{"compound": "InGaS2", "space_group": "Pmn21", "method": "LDA", "bulk modulus K [GPa]": 44}
{"compound": "In₂GaAl₂N₅", "space_group": "I4̄m2, #119", "method": "LDA", "remark": "doubtful: it includes the strain energy of another functional's geometry", "E_form [eV per atom]": -0.89}
{"compound": "MgPb2Sn2Te5", "space_group": "Imm2", "method": "MACE-MPA-0 (machine-learned potential)", "min. optical phonon freq. at Γ (imag. as negative) [cm^-1]": -63.78}
{"compound": "In₂AlP₂As", "space_group": "Cm, #8", "system": "at 1.5 GPa", "method": "SevenNet-0+D3(BJ) (machine-learned potential)", "min. optical phonon freq. at Γ (imag. as negative) [cm^-1]": 42.17}
{"compound": "HPbSeBr", "space_group": "C2/m, #12", "method": "SCAN", "remark": "doubtful: it includes the strain energy of another functional's geometry", "E_form [eV per atom]": -0.55}
{"compound": "PbSnSSe", "space_group": "P21/m", "method": "PET-OMAD-S (machine-learned potential)", "volume [Å3/atom]": 26.0}
{"compound": "Cs₂AcLaSe₄", "space_group": "P2/m, #10", "method": "r2SCAN+SOC", "mh* (harmonic average over directions) [m_0]": 0.646}
{"compound": "WPd₂Ag", "space_group": "P4/mmm, #123", "system": "+0.75% equibiaxial strain in (001)", "method": "TPSS", "mean density of states in a window of roughly ±0.2 eV centred on EF [states/eV per atom]": 0.463, "average Fermi velocity [10⁵ m/s]": 5.573}
{"compound": "LiGaSTe", "space_group": "I212121", "method": "r²SCAN", "volume [Å3/atom]": 24.5}
{"compound": "Na2AgScCl6", "space_group": "R-3", "method": "r²SCAN", "mean high-frequency relative permittivity": 3.140, "n_avg (long-wavelength limit, mean over directions)": 1.772, "ne − no": 0.028}
{"compound": "BeZn₄SSe₄", "space_group": "R3m, #160", "method": "MACE-MPA-0 (machine-learned potential)", "stiffness matrix element C44 [GPa]": 25.83, "Poisson's ratio (Hill)": 0.297, "speed of sound (longitudinal, polycrystalline) [km s⁻¹]": 4.692, "S-wave velocity of the polycrystalline material [km s⁻¹]": 2.522, "Debye temperature ΘD from the average sound velocity [K]": 300.3}
{"compound": "Mg₂Si₂P₃As", "space_group": "C2, #5", "method": "PBEsol", "bulk modulus K [GPa]": 72}
{"compound": "RbCsZn2As2", "space_group": "P-3m1", "method": "optB88-vdW", "remark": "doubtful: it includes the strain energy of another functional's geometry", "E_form [eV per atom]": -0.52}
{"compound": "PtCu3", "space_group": "Pm-3m", "measured": "formation enthalpy -43.2 kJ/mol", "method": "PET-OMAD-S (machine-learned potential)", "E_form [eV per atom]": -0.13}
{"compound": "K2PdO2", "space_group": "Immm", "method": "PBEsol", "volume [Å3/atom]": 15.9}
{"compound": "Hf₂ZrTi₃N₆", "space_group": "C2/m, #12", "system": "at 9 GPa", "method": "r²SCAN", "longest N–neighbour distance in the first coordination sphere [Å]": 2.236, "volume change [%]": -3.054}
{"compound": "MgLi₂SnTe₄", "space_group": "I4̄, #82", "system": "at 1 GPa", "method": "WC", "volume [Å3/atom]": 31.6}
{"compound": "Zn₂MgAl₂", "space_group": "I4/mmm, #139", "method": "LDA", "volume [Å3/atom]": 17.0}
{"compound": "InGaPAs", "space_group": "P222₁, #17", "method": "HSE06", "calculated band gap Eg [eV]": 1.18}
{"compound": "Y₂NiMg", "space_group": "P4/mmm, #123", "method": "HISS", "remark": "doubtful", "average Fermi velocity [10⁵ m/s]": 5.173}
{"compound": "LiLu₂RuO₆", "space_group": "P2₁/c, #14", "system": "uniaxial [010] strain of -2.4%", "method": "PET-OMat-S (machine-learned potential)", "remark": "without LO-TO splitting", "maximum zone-center phonon frequency (no LO-TO splitting) [cm^-1]": 665}
{"compound": "Hf₂VS₃Te₃", "space_group": "P3m1, #156", "system": "using the Hf₂NbS₃Te₃ cell parameters", "method": "rVV10", "nearest-neighbor distance averaged over all atoms [Å]": 2.669, "avg. NN distance at the V site (3 neighbors) [Å]": 2.396}
{"compound": "AlB₂ (aluminium diboride)", "space_group": "P6/mmm, #191", "method": "PBEsol", "Debye temperature ΘD from the average sound velocity [K]": 1052}
{"compound": "MgCdZn3S5", "space_group": "R3m", "method": "HSE06", "calculated lowest direct band-gap energy E_dir [eV]": 2.900}